{"compound": "CsNC", "space_group": "Amm2", "measured": "CsNC (Pm-3m): formation enthalpy = -27 kcal/mol, or -0.39 eV/atom (298 K)", "method": "LDA", "remark": "doubtful: it includes the strain energy of another functional's geometry", "formation energy per atom [eV/atom]": -0.25}
{"compound": "ZrS2 (zirconium disulphide)", "space_group": "P-3m1", "system": "ultrathin sheet, 3 layers", "method": "HSE06@PBE", "electron affinity χ [eV]": 4.94}
{"compound": "ordered Ge0.25Si0.75O2", "space_group": "Cmmm", "system": "neutral vacancy on the Si sublattice (site 2 of 2), 24-atom cell", "method": "r2SCAN", "net μ_spin per cell [μ_B]": 3.968, "max. atomic spin moment m_s [μ_B]": 0.556}
{"compound": "Ni2AuSn", "space_group": "Fm-3m", "system": "neutral Ni-on-Sn antisite, 32-atom cell, from the pure elements", "method": "PW91", "defect formation enthalpy ΔH_f [eV]": 1.24}
{"compound": "4H-carborundum", "space_group": "P63mc", "system": "(10-10) facet, 5.3 Å film, hydrogen-capped", "method": "LDA", "remark": "doubtful: it includes the strain energy of another functional's geometry", "surface energy referenced to the bulk and molecular H2 [J/m2]": -0.147}
{"compound": "Cd2HgS2Te", "space_group": "P3m1", "method": "PBEsol", "remark": "without LO-TO splitting", "maximum zone-center phonon frequency (no LO-TO splitting) [cm-1]": 282}
{"compound": "CdZn2Te3", "space_group": "P3m1", "system": "neutral Te vacancy (next to 4 Zn), 24-atom cell, from the pure elements", "method": "r2SCAN", "defect formation enthalpy ΔH_f [eV]": 3.30}
{"compound": "2H-MoSe2", "space_group": "P63/mmc", "system": "W substituting for Mo, 1 in 8", "method": "TPSS", "remark": "doubtful: it includes the strain energy of another functional's geometry", "substitutional energy [eV]": 0.38}
{"compound": "AgP2BiSe6", "space_group": "R-3", "system": "ultrathin sheet, 2 layers", "measured": "bulk AgP2BiSe6 (R-3): smallest direct gap = 1.67 eV (20 K, micro-thermoreflectance)", "method": "LDA", "calculated lowest direct bandgap [eV]": 1.396}
{"compound": "Ga5AsSb4", "space_group": "I-4", "method": "PBEsol", "remark": "without LO-TO splitting", "maximum zone-center phonon frequency (no LO-TO splitting) [cm-1]": 242}
{"compound": "HfSSe", "space_group": "C2/m", "system": "ultrathin sheet, 3 layers", "method": "PBEsol", "electron affinity χ [eV]": 5.23}
{"compound": "Fe3Si (triiron silicide)", "space_group": "Fm-3m", "system": "(110) facet, 4.0 Å film", "method": "MACE-MPA-0 (machine-learned potential)", "specific surface energy [J/m2]": 2.17}